| compound | symmetry | case | method | remark | result | experiment |
|---|---|---|---|---|---|---|
| (010) TiTaAgAl3 surface | Amm2, no. 38 | 4.0 Å film | PET-MAD-S 1.6 (machine-learned potential) | - | surface formation energy 1.88 J m⁻² | - |
| ordered W0.75Mo0.25STe | P3m1, no. 156 | neutral Te vacancy (V(Te)) (site 2 of 4), 36-atom cell | rev-vdW-DF2 | - | mean radial displacement of the defect's first coordination shell (positive outward) -0.193 Å; max. displacement of host atoms 0.222 Å | - |
| PbBr2 | P3m1 | neutral Br-on-Pb antisite (site 2 of 3), 36-atom cell | r2SCAN+rVV10 | - | net spin magnetisation per cell 0.999 μ_B; largest on-site spin moment 0.223 μ_B | - |
| Cs2CdS2O6 | R-3m, no. 166 | - | SevenNet-l3i5+D3(BJ) (machine-learned potential) | - | second-order elastic constant C44 15.40 GPa; maximum phonon frequency at Γ (simulation cell) 891.0 cm-1; polycrystalline Poisson's ratio ν (Hill average) 0.284; longitudinal sound velocity v_l (polycrystalline) 3.462 km/s; shear sound speed (polycrystalline) 1.901 km/s; Debye temperature (elastic) 240.6 K | - |
| (001) MoCr2Si6 surface | C222, no. 21 | 6.4 Å film | GGA-PBE | doubtful | surface formation energy 1.92 J m⁻² | - |
| InI | Cmcm | (010) surface, 6.2 Å film | PBE0@PBE | - | E_vac − E_CBM 2.06 eV | - |
| In4Ga4As6SbP | Pm | - | GGA-PBEsol | - | E_mix (ref. In2Ga2As3Sb and In2Ga2As3P, both R3m) 3.722 meV/atom | - |
| IrRu3 | Imm2, no. 44 | - | GGA-PBEsol | - | mean nearest-neighbour (NN) distance of iridium for a coordination number of 12 2.673 Å | - |
| SnPtS2Se2 | P3m1, no. 156 | - | vdW-DF-cx | - | calculated widest gap in the density of states around E_F 0.425 eV; calculated energy of the lowest unoccupied state relative to the highest occupied state 0.425 eV | - |
| (110) RuAl2 surface | I4/mmm, no. 139 | 4.4 Å film | WC | doubtful: it includes the strain energy of another functional's geometry | surface formation energy 1.97 J m⁻² | - |
| MgB2 | Cmmm, no. 65 | - | PET-OMat-S (machine-learned potential) | - | volume per atom 9.6 A^3/atom | MgB2 (P6/mmm): volume 9.68 Å³/atom (diffraction) |
| β-InSe | - | sheet, 1 layer | r2SCANh+D4 | - | E_vac − E_CBM 3.99 eV | InSe (layered, R3m): electron affinity 4.45 eV (few layers) |